crystal & space group & functional & volume [Å³/atom] & lab value \\
\hline
Ca5Ge3 & No. 140 & r2SCAN meta-GGA & 27.4 & volume 27.69 Å³/atom (diffraction) \\
HoIrAl & No. 62 & GGA-PBE & 19.1 & - \\
CuAuI4 & No. 15 & r2SCAN+rVV10 & 33.4 & - \\
LiNi2O4 & No. 74 & r2SCAN meta-GGA & 9.2 & - \\
Nb3Mn3C & No. 109 & r2SCAN meta-GGA & 14.3 & - \\
Cs3Au3As2 & Cmce & r2SCAN+rVV10 & 34.0 & - \\
SnGeO2 & No. 51 & r2SCAN+rVV10 & 15.4 & - \\
KMgP & No. 129 & r2SCAN meta-GGA & 24.8 & - \\
CaZn2Sb2 & No. 164 & r2SCAN+rVV10 & 25.1 & volume 25.50 Å³/atom (diffraction) \\
K2OsTaO6 & P4/mmm & r2SCAN meta-GGA & 12.2 & - \\
titanium trichloride & No. 190 & r2SCAN+rVV10 & 22.4 & TiCl3 (R-3): volume 24.04 Å³/atom (diffraction) \\
Sc2Au2Pb & No. 127 & r2SCAN meta-GGA & 21.0 & - \\
NaCo2O4 & No. 12 & r2SCAN+U & 10.8 & - \\
BaSr3S4 & I4/mmm & r2SCAN meta-GGA & 29.1 & - \\
KVOF3 & No. 7 & r2SCAN+rVV10 & 14.0 & - \\
Na2CuInF7 & No. 74 & r2SCAN meta-GGA & 13.4 & - \\
Na5Ni3F18 & No. 5 & r2SCAN+U & 13.2 & - \\
lithium scandium tetrafluoride & No. 119 & r2SCAN meta-GGA & 12.8 & - \\
Rb3Co4O8 & No. 5 & r2SCAN+U & 17.3 & - \\
Ba2Sr2Zr5O14 & No. 65 & r2SCAN meta-GGA & 14.4 & - \\
BaZn2Ga2 & No. 139 & r2SCAN meta-GGA & 22.0 & - \\
As2SeS2 & No. 5 & rev-vdW-DF2 & 24.1 & - \\
TiIrGa & No. 194 & GGA-PBE & 15.0 & - \\
KCr5Te4Se4 & No. 12 & r2SCAN meta-GGA & 24.9 & - \\
LaRhSi & No. 198 & GGA-PBE & 21.9 & - \\
barium manganese fluoride & No. 36 & r2SCAN+U & 15.9 & volume 16.13 Å³/atom (296 K, diffraction) \\
CsCl-type LuCd & - & r2SCAN meta-GGA & 24.2 & - \\
Al4CO4 & Cc & r2SCAN meta-GGA & 11.8 & Al4CO4 (Cmc21): volume 12.46 Å³/atom (diffraction) \\
TiTaVB6 & P-6m2 & r2SCAN meta-GGA & 8.5 & - \\
LaYFe2I & No. 156 & GGA-PBE & 24.6 & - \\
Ba2Pt & No. 166 & r2SCAN+rVV10 & 44.4 & - \\
Cs2Mn3Te4 & No. 72 & GGA-PBE & 35.4 & volume 35.18 Å³/atom (108 K, diffraction) \\